First-principles data

compound, space group, case, expt., functional, remark, calculated electronic band gap [eV]
C, Fd-3m, -1.5% uniaxial strain along [110], "unstrained C (diamond, Fd-3m): band gap = 5.4 eV (0 K)", rSCAN, -, 4.17
monoclinic hafnium triselenide (HfSe₃), P2₁/m, -, band gap = 1.02 eV, HISS, -, 1.30
HfNiSi4, R-3m, on the lattice of TiNiSi4, -, MS0, -, 0.00
rhombohedral ZnIn₂SnO₆, R3, -, -, r2SCAN0, -, 4.09
triclinic AgMnInS₃, P1, biaxially strained by +1% in the (001) plane, -, HSE06, -, 1.69
trigonal Ge₃Ga₃Sb₃SeS₂, P31m, uniaxial strain ε = -1% along [11-20], -, HSE06+D3(BJ), -, 0.74
Pt3Al, Pm-3m, "+1.6% biaxial strain in the (110) plane, other dimensions held", -, HISS+SOC, -, 0.00
N2O, Pnma, -, -, DD-RSH-CAM, -, 11.37
YZnPS, R-3m, -, -, DD-RSH-CAM, -, 1.95
rhombohedral Sc₂MoGa₃, R-3m, -, -, SCAN, -, 0.00
trigonal HfPt₂Se₄Te₂, P-3m1, -, -, rVV10, -, 0.00
tetragonal BaSr₃Cl₄I₄, I4mm, -, -, DD-r2SCANH, -, 5.15
orthorhombic GaAl₂B₂Sb₅, Imm2, -, -, SCAN, -, 0.17
rhombohedral HgPbO₃, R3c, -, -, r2SCAN, -, 0.00
rhombohedral InFeNAs, R3m, -, -, HSE12s, -, 0.00
Na2BiInTe4, P2/m, -, -, r2SCAN, -, 0.37
hexagonal Zn₂C, P6₃/mmc, -, -, HSE12+SOC, -, 0.00
orthorhombic AlBN₂, Pmc2₁, biaxially strained by -0.5% in the (001) plane, -, WC, -, 4.12
tetragonal RbLi₂SeCl, I4mm, -, -, RS-DDH, -, 4.89
half-Heusler NbIrGe, -, -, -, r2SCAN, -, 0.87
tetragonal BaMg₂AgAl, I4mm, -, -, r2SCAN, -, 0.00
trigonal CdHg₂Zn₃Te₆, P3m1, -, -, r2SCAN, -, 0.42
rhombohedral V₂NbMoC₃, R3m, -, -, vdW-DF-cx, -, 0.00
trigonal Eu₂O₂Se, P-3m1, -, -, HSE06, doubtful, 0.96
rhombohedral InGa₃P₃As, R3m, -, -, HSE06, -, 1.60
FeRhPt4, Amm2, on the lattice of FeRhNi4, -, HISS, -, 0.00
rhombohedral InAl₄AsSb₄, R3m, uniaxial strain ε = +0.75% along [11-20], -, HSE06, -, 0.50
TiS, P-6m2, -, -, revTPSS, -, 0.00
VNb4, R-3m, -, -, HSEsol+SOC, -, 0.00
orthorhombic MgAu₃B, Amm2, -, -, HISS, -, 0.00
cubic HfFe₅, F-43m, uniaxial strain ε = +2.4% along [110], -, HSE06, -, 0.00
cubic La₃ScS, Pm-3m, -, -, PBEsol, -, 0.00